DFT results

Q: What does DFT (PBEsol) give for ZnO in F-43m (-2% uniaxial strain along [001])?
A: The bulk modulus K is 148 GPa.
Experiment gives unstrained ZnO (hexagonal, P63mc) a bulk modulus of 143 GPa (polycrystal, 293 K).

Task: estimate the r2SCAN meta-GGA result for TaRu2Al in P4/mmm.
Answer: density of states N(E) averaged over approximately EF ± 0.2 eV 0.090 states/eV per atom, G_VRH 143.5 GPa, E_VRH 362.4 GPa, stiffness matrix element C11 423.8 GPa, stiffness matrix element C12 174.9 GPa and stiffness matrix element C13 159.6 GPa

Q: What does DFT (PBE) give for delafossite CuInO2 in R-3m (at 3 GPa) (remark: without LO-TO splitting)?
A: The highest phonon wavenumber at q = 0 (without LO–TO splitting) is 646 1/cm.
Experimentally, CuInO2 (3-layer polytype, R-3m) at ambient pressure has a highest zone-centre phonon of 678 cm⁻¹ (powder, Raman).

Task: estimate the PBE0@PBE result for alpha-AlF₃ (-3% (0001) biaxial strain).
Answer: calculated Eg^dir 11.30 eV
Experiment gives unstrained AlF3 (R-3c) a band gap of 11.0 eV (approximate value).